With DFT-r2SCAN, we obtain for Cs₂PdI₆ [I4/mmm] a volume of 42.6 Å³/atom. With DFT (LDA), we obtain for TiCuAl₄ [Amm2] (+0.5% isotropic strain within the (001) plane) a density of states within about 0.2 eV of the Fermi level of 0.337 states/eV per atom. Calculations on Ta3Mo2CrN6 [P3m1] (+1% biaxial strain in the (0001) plane, other dimensions held) with MACE-MPA-0 (machine-learned potential) yield an energy relative to the unstrained cell of 4.983 meV/atom and a mean in-plane stress, positive in tension of 7.528 GPa. Calculations on Ti₃Al₅ [P4/mmm] (same cell size and shape as Mo₃Al₅) with DFT (LDA) yield a theoretical band gap of 0.00 eV. Calculations on Ga₆AlP₃As₄ [R3m] with PET-OMat-S (machine-learned potential) yield an elastic constant C44 of 37.39 GPa, a Poisson's ratio (Hill average) of 0.239, a Vickers hardness (empirical estimate) of 6.342 GPa, a longitudinal speed of sound in a polycrystal of 5.263 km/s, a transverse speed of sound in a polycrystal of 3.082 km/s and an elastic Debye temperature of 360.5 K. Calculations on LaBiAl2O6 [R32] (+3.38% shear strain between [1-100] and [0001]) with DFT-PBEsol yield a shortest distance from Al to its first shell of neighbours of 1.884 Å and a longest distance from Al to its first shell of neighbours of 1.937 Å. With PET-OMat-S (machine-learned potential), we obtain for MnRu₂Al [I4/mmm] ((001) in-plane biaxial strain of -3%, no out-of-plane cell relaxation) an energy relative to the unstrained cell of 40.52 meV/atom and a mean in-plane stress, positive in tension of -17.81 GPa. With DFT-PBE, we obtain for ordered In₀.₂₅Ga₀.₂₅Al₀.₅N [Pm] a shortest distance from Al to its first shell of neighbours of 1.854 Å and a longest distance from Al to its first shell of neighbours of 1.960 Å. Calculations on BaCaNb2O6 [P4/mmm] (+1.8% shear strain between [001] and [110]) with DFT-PBE yield a density of states within about 0.2 eV of the Fermi level of 0.241 states/eV per atom. With MACE-MPA-0 (machine-learned potential), we obtain for CoNiAl2 [P4/mmm] (at 12 GPa) a lowest optical phonon at the zone centre (negative if imaginary) of 189.3 cm⁻¹. Calculations on H₂Sb₂HfO₆ [P3̄m1] with PBE+D3(BJ) yield a volume of 15.4 Å³/atom. With WC, we obtain for Zr2Al3C4 [P63/mmc] (+1.5% shear strain between [0001] and [11-20]) a theoretical band gap of 0.00 eV. With PBE+D3+SOC, we obtain for Mg2PI [P3m1] a formation energy of -0.92 eV/atom. Calculations on ordered Sn₀.₂₅Ge₀.₁₂₅Si₀.₆₂₅ [Pm] with DFT (LDA) yield a volume of 23.2 Å³/atom. With PBE+U, we obtain for HfGeO₄ [Cmmm] a bulk modulus of 205 GPa. In the lab, HfGeO4 (I41/a) shows a bulk modulus of 242 GPa (high-pressure angle-dispersive powder X-ray diffraction). With DFT-PBE, we obtain for TiTaSiGe [Pmmm] a longest distance from Ge to its first shell of neighbours of 3.032 Å. With MACE-MPA-0 (machine-learned potential), we obtain for LaYAl₂O₆ [I4̄2m] (pressure: 1.5 GPa) a volume of 10.7 Å³/atom. Calculations on Hf₄C₃N [R3̄m] with SevenNet-l3i5 (machine-learned potential) yield a volume of 12.4 Å³/atom. Calculations on ordered W₀.₅Mo₀.₅Se₂ [P3̄m1] (pressure: 3 GPa) with rev-vdW-DF2 yield a volume of 19.4 Å³/atom. With PBE+D3(BJ), we obtain for ordered NbWS₀.₅Se₃.₅ [Pm] ((001) in-plane biaxial strain of +2%, no out-of-plane cell relaxation) a mean distance to the nearest neighbour of 2.524 Å, a shortest distance from Se to its first shell of neighbours of 2.540 Å and a longest distance from Se to its first shell of neighbours of 2.622 Å. Calculations on CaF2-type PtAl₂ (-1% isotropic strain within the (001) plane) with rVV10 yield a density of states within about 0.2 eV of the Fermi level of 0.393 states/eV per atom and a mean Fermi velocity of 9.838 10⁵ m/s. Calculations on NaRbAu2 [Fm-3m] with DFT-PBE yield a lowest optical phonon at the zone centre (negative if imaginary) of 28.88 cm⁻¹. Calculations on VAl₅ [R3̄c] (+2% isotropic strain within the (0001) plane) with DFT (LDA) yield a density of states within about 0.4 eV of the Fermi level of 0.378 states/eV per atom. Calculations on PtBi₂ [P31m] (-3% isotropic strain within the (0001) plane) with DFT-r2SCAN yield a lattice constant a of 6.430 Å, a lattice constant c of 6.608 Å, a density of 12.91 g/cm³, a mean distance to the nearest neighbour of 2.785 Å, a shortest distance from Bi to its first shell of neighbours of 2.756 Å and a longest distance from Bi to its first shell of neighbours of 2.840 Å. In experiments on unstrained PtBi2 (pyrite, Pa-3), the density is 13.526 g/cm³ (298 K). In experiments on unstrained PtBi2 (trigonal layered, noncentrosymmetric P31m), a = 6.571, c = 6.171 Å (single crystal, single-crystal X-ray diffraction).